When palladium ditelluride (P-3m1) (pressure: 6 GPa) is calculated with PBEsol (remark: without LO-TO splitting), the top zone-centre optical mode is 200 cm-1.
We ran HSE03 on BAl3As4 (Amm2) and found that its theoretical electronic band gap is 1.0 eV.
We ran SCAN on tetrataenite (NiFe) and found that its atomic volume is 11 Å^3/atom. In experiments on it, the volume is 11.49 Å³/atom (diffraction).
We ran MACE-MPA-0 (machine-learned potential) on epsilon-Ti2N (P42/mnm) (-1.6% biaxial strain in the (001) plane) and found that its strain energy per atom is 7.998 meV/atom and its ⟨σ_∥⟩ (tension positive) is -6.728 GPa.
We ran PBEsol on fluorite-type Al2Cu (Fm-3m) (-0.5% biaxial strain in the (111) plane) and found that its DOS within ~0.2 eV of E_F is 0.278 states/eV per atom, its mean carrier speed at the Fermi energy is 11.34 10⁵ m/s, its strain energy per atom is 0.508 meV/atom and its ⟨σ_∥⟩ (tension positive) is -0.993 GPa.
When intermetallic Ru4Ir3 (P3m1) (uniaxial ε_[11-20] = +1.5%, ε_⊥ = 0) is calculated with PBEsol, the average nearest-neighbor distance ⟨d_NN⟩ is 2.639 Å, the shortest Ir–neighbor distance in the first coordination shell is 2.645 Å and the maximum first-shell bond length around iridium is 2.748 Å.
We ran r2SCAN on Cu3AsSe4 (I-42m) (-0.75% uniaxial strain along [001]) and found that its theoretical electronic band gap is 0.0 eV. Experimentally, unstrained Cu3AsSe4 (I-42m) has a band gap of 0.88 eV (298 K).
We ran PBE on Ca2TiMnO6 (calcium titanium manganese oxide) (P4/mmm) (remark: not the ground state) and found that its largest atomic spin magnetic moment is 2.560 Bohr magnetons.